Computed values

rhombohedral CaHgAl2Br8 (R-3) by HSE06 → computed minimum direct band gap 3.86 eV, computed band gap in the presence of spin-orbit coupling 3.76 eV, computed spin-orbit-corrected direct band-gap energy 3.87 eV
orthorhombic Sr2Ag2Al (Fdd2) by r2SCAN → cell volume per atom 27 A^3/atom
orthorhombic PtCu2Au (Cmmm) by r2SCAN → Bader partial charge averaged over Pt sites -0.48 e, Bader partial charge averaged over Cu sites 0.38 e, Bader partial charge averaged over Au sites -0.29 e
monoclinic SnGeO3 (C2/c) by r²SCAN shifted to the HSE06 gap → b-axis refractive index at 589 nm 2.10, n (λ = 589 nm, E at 18° to a) 2.15, refractive index at 589 nm at 32° to the c axis 2.21
tetragonal WRh5Zn4 (P4/mmm) by r2SCAN → Fermi-level DOS projected onto W 5d orbitals (per eV per W atom) 0.85, Fermi-level DOS projected onto Rh 4d orbitals (per eV per Rh atom) 0.67, Fermi-level DOS projected onto Zn 3d orbitals (per eV per Zn atom) 0.020
K4HgBr6 (P4/mnc) by r²SCAN+rVV10 → cell volume per atom 31 A^3/atom
tetragonal RaSr3Ti4O12 (P4/mmm) by r²SCAN + SOC → hole-band spin splitting 0.00 meV, spin-splitting coefficient α_VB 0.00 eV Å, magnitude of the conduction-band spin splitting 0.00 meV, spin-splitting strength α in the conduction band 0.00 eV Å
monoclinic Cu3GeSe3S (Cm) by r2SCAN → (ρλ)_max (worst transport axis) 23.3 ×10⁻¹⁶ Ω m²
monoclinic silver gallium telluride (P2_1/c) by r²SCAN+rVV10 → cell volume per atom 29 A^3/atom [observed: AgGaTe2 (I-42d): volume 29.51 Å³/atom (diffraction)]
tetragonal Pt9Cu2Au (P4/mmm) by r2SCAN → computed band gap in the presence of spin-orbit coupling 0.00 eV
orthorhombic Co2Pt (Immm) by HSE06 → computed electronic band gap 0.0 eV
orthorhombic Pb2NiNpO8 (Cmmm) by r²SCAN+U → cell volume per atom 13 A^3/atom